DFT results

DFT (PBEsol) run on Ce3TiO8 in C2/m finished: G_VRH = 45.47 GPa, VRH Young's modulus = 126.8 GPa, Poisson's ratio ν_H in the Hill approximation = 0.394, longitudinal acoustic velocity (polycrystalline average) = 6.188 km/s, v_t (polycrystal) = 2.585 km/s
PW91 run on GeSnO3 in No. 221 finished: computed VBM–CBM gap = 1.7 eV
DFT (PBEsol) run on HfSe2, sheet, +2.4% in-plane uniaxial strain perpendicular to the shortest lattice vector finished: energy relative to the unstrained structure = 4.699 meV per atom, in-plane uniaxial stress (+ tensile, − compressive) = 1.617 N/m
DFT (PBEsol) run on Rh3Pt in No. 44 finished: formation enthalpy = 0.1 eV per atom
DFT-LDA run on Pb2SnTiO6 in No. 123 finished: V/N = 13 Å³/atom
MS2 run on Cu2MnPbS4 in No. 121 finished: V/N = 21 Å³/atom
DFT (PBE) run on GeCrTe3, sheet, in-plane strain: +1%, biaxial finished: average nearest-neighbor distance = 2.621 Å, thickness d from the bottommost to the topmost atom = 3.409 Å, shortest Cr nearest-neighbour distance = 2.782 Å, largest Cr–ligand distance in the first coordination shell = 2.782 Å
DFT (PBE) run on AlB2-type ZrB2 finished: a-axis length = 3.168 Å, lattice parameter c = 3.535 Å, mass density = 6.099 g/cm^3, average nearest-neighbor distance = 2.067 Å, shortest B nearest-neighbour distance = 1.829 Å, largest B–ligand distance in the first coordination shell = 1.829 Å [lab value: a = 3.17 Å (AlB2 type), density 6.1 g/cm³ (hexagonal, hP3)]
DFT (PBE) run on zinc-blende SiC, under uniaxial strain of +1.5% in the [110] direction (remark: without LO-TO splitting) finished: highest Γ-point phonon frequency = 775 cm^-1 [lab value: unstrained SiC (3C (zinc blende), F-43m): highest zone-centre phonon 797.5 cm⁻¹ (292 K, FTIR reflectance)]
PBE+U run on NiBrI, sheet, with the lattice vectors of NiClI (remark: doubtful) finished: conduction band minimum below the vacuum level = 3.6 eV
PET-OMat-S (machine-learned potential) run on In2GaAs2Sb in No. 8, -0.8% biaxial strain parallel to (100) finished: V/N = 29 Å³/atom
LAK run on CsRbPt3S4 in Cmcm (remark: doubtful: it includes the strain energy of another functional's geometry) finished: relative energy E_rel (reference: Fmm2 ordering) = 0.247 meV per atom
DFT (PBE) run on Sn4Se3STe4, sheet, in-plane strain: +2%, biaxial (remark: doubtful) finished: IP = 6.0 eV
optB88-vdW run on Na2Cd3Te4 in No. 215 (remark: doubtful) finished: lowest optical-branch frequency at the BZ center (negative for an imaginary mode) = -327.5 cm^-1
DFT (PBE) run on ordered Sn0.25Ge0.75O2 in No. 65, under uniaxial strain of -4.5% in the [001] direction finished: computed E_g (direct) = 1.300 eV
Stillinger-Weber (force field) run on CdZn4Se5 in I-4m2, +1.6% uniaxial strain along [110], other dimensions held finished: energy relative to the unstrained structure = 1.817 meV per atom, uniaxial stress (+ tensile, − compressive) = 1.540 GPa